{"formula": "ZnNaCs2F6", "sg": "Fm-3m, no. 225", "xc": "HSEsol", "V/N [Å^3/atom]": 16}
{"formula": "LuAlSi2O7", "sg": "C2", "xc": "r²SCAN", "V/N [Å^3/atom]": 11}
{"formula": "ordered Sn0.5Ge0.2Si0.3", "sg": "Imm2, no. 44", "xc": "GFN1-xTB (tight binding)", "V/N [Å^3/atom]": 28}
{"formula": "AgSbF6", "sg": "R-3", "case": "at 12 GPa", "xc": "GGA-PBEsol", "remark": "doubtful", "V/N [Å^3/atom]": 12, "measured": "AgSbF6 (Ia-3) at ambient pressure: volume = 14.70 Å³/atom (diffraction)"}
{"formula": "AgLiB2O4", "sg": "I-4, no. 82", "xc": "revTPSS", "V/N [Å^3/atom]": 9}
{"formula": "In2MgSiO6", "sg": "R-3, no. 148", "xc": "DFT-LDA", "V/N [Å^3/atom]": 10}
{"formula": "ordered BeSn0.5Ge0.5P2", "sg": "I-4, no. 82", "case": "(001) plane strained biaxially by -0.5%", "xc": "GGA-PBEsol", "V/N [Å^3/atom]": 18}
{"formula": "GaAl2MgBa", "sg": "F222, no. 22", "xc": "MACE-MPA-0 (machine-learned potential)", "V/N [Å^3/atom]": 25}
{"formula": "Ga2BN2As", "sg": "Imm2, no. 44", "xc": "r²SCAN", "V/N [Å^3/atom]": 12}
{"formula": "La3CdO", "sg": "Pm-3m, no. 221", "case": "uniaxial strain ε = +1% along [110]", "xc": "HSE12s", "V/N [Å^3/atom]": 27}
{"formula": "CsRb2SbF6", "sg": "R3", "xc": "optB86b-vdW", "V/N [Å^3/atom]": 22}
{"formula": "Ag2HfP2", "sg": "P-3m1", "xc": "LAK", "V/N [Å^3/atom]": 19}
{"formula": "InMg8", "sg": "I4/mmm, no. 139", "xc": "PET-OMat-S (machine-learned potential)", "V/N [Å^3/atom]": 23}
{"formula": "Hg2PbZnSeTe3", "sg": "Pmm2, no. 25", "xc": "MACE-MPA-0 (machine-learned potential)", "V/N [Å^3/atom]": 36}
{"formula": "RbIO3", "sg": "Pmn21", "xc": "MACE-MPA-0 (machine-learned potential)", "V/N [Å^3/atom]": 20, "measured": "RbIO3 (Pm-3m): volume = 18.47 Å³/atom (diffraction)"}
{"formula": "Rh3Ga", "sg": "Pm-3m", "xc": "DFT-LDA", "V/N [Å^3/atom]": 13}
{"formula": "Nb2PdS4Se2", "sg": "C2/m, no. 12", "xc": "HSE06+D3(BJ)", "V/N [Å^3/atom]": 19}
{"formula": "AuScS2", "sg": "P3m1, no. 156", "xc": "vdW-DF3-opt1", "V/N [Å^3/atom]": 20}
{"formula": "BAl4N2As3", "sg": "I-4m2", "xc": "rVV10", "V/N [Å^3/atom]": 16}
{"formula": "germanium disulphide (GeS2)", "sg": "Pna21, no. 33", "xc": "GGA-PBEsol", "V/N [Å^3/atom]": 23, "measured": "GeS2 (I-42d): volume = 22.88 Å³/atom (diffraction)"}
{"formula": "AlRhMo2", "sg": "Pmmm, no. 47", "xc": "PET-MAD-S 1.6 (machine-learned potential)", "V/N [Å^3/atom]": 15}
{"formula": "In2BP3", "sg": "Imm2, no. 44", "xc": "MACE-MPA-0+D3(BJ) (machine-learned potential)", "V/N [Å^3/atom]": 20}
{"formula": "Mg3V2O8", "sg": "Cmce", "case": "+2.4% uniaxial strain along [001]", "xc": "PET-MAD-S 1.6 (machine-learned potential)", "V/N [Å^3/atom]": 11}
{"formula": "GaMg3", "sg": "Pm-3m, no. 221", "xc": "r²SCAN+rVV10", "V/N [Å^3/atom]": 20}